rev-vdW-DF2 run on SnSSe [P3m1], +2.4% biaxial strain parallel to (0001) finished: average volume per atom = 25.1 A^3/atom
MACE-MPA-0 (machine-learned potential) run on TaSi4C5 [P3m1] finished: average volume per atom = 11.3 A^3/atom
GGA-PBE run on NiAs-type MnSe [P63/mmc], +0.5% uniaxial strain along [1-100] finished: average volume per atom = 19.2 A^3/atom; vs measured: unstrained MnSe (P63mc): volume = 24.70 Å³/atom (diffraction)
r²SCAN run on TaNbP2 [Imm2], -0.5% uniaxial strain along [100] finished: average volume per atom = 15.8 A^3/atom
rigid-ion Morse (force field) run on MgAl2ZrO6 [R32], under an applied pressure of 1.5 GPa finished: average volume per atom = 9.5 A^3/atom
MACE-MPA-0 (machine-learned potential) run on Ti4InAlC2 [P-6m2] finished: average volume per atom = 14.5 A^3/atom
PET-OMat-S+D3(BJ) (machine-learned potential) run on Mg4CdZnAs4 [Pm] finished: average volume per atom = 20.3 A^3/atom
DFT-LDA run on Pb2AlNbO6 [Pmm2] finished: average volume per atom = 11.9 A^3/atom
GFN1-xTB (tight binding) run on Ga5AlN6 [Cm] finished: average volume per atom = 12.9 A^3/atom
rev-vdW-DF2 run on SnC [P6_3/mmc] finished: average volume per atom = 20.9 A^3/atom
GGA-PBEsol run on LaMg2Al3 [P6/mmm] finished: average volume per atom = 21.5 A^3/atom
GGA-PBEsol run on InTaO4 [P-4m2] finished: average volume per atom = 11.2 A^3/atom; vs measured: InTaO4 (P2/c): volume = 11.98 Å³/atom (diffraction)
CHGNet 0.3.0 (machine-learned potential) run on Ti4PtNi3Si4 [Pm], -2.4% biaxial strain parallel to (001) finished: average volume per atom = 13.5 A^3/atom
GGA-PBEsol run on Co2Ni2As3P [Pmm2], under an applied pressure of 20 GPa finished: average volume per atom = 12.0 A^3/atom
GFN1-xTB (tight binding) run on B20 CoSi, +1.5% biaxial strain parallel to (111) finished: average volume per atom = 11.7 A^3/atom
GGA-PBEsol run on Mn6SiSnC2 [P4/mmm], +2.4% biaxial strain parallel to (001) finished: average volume per atom = 11.2 A^3/atom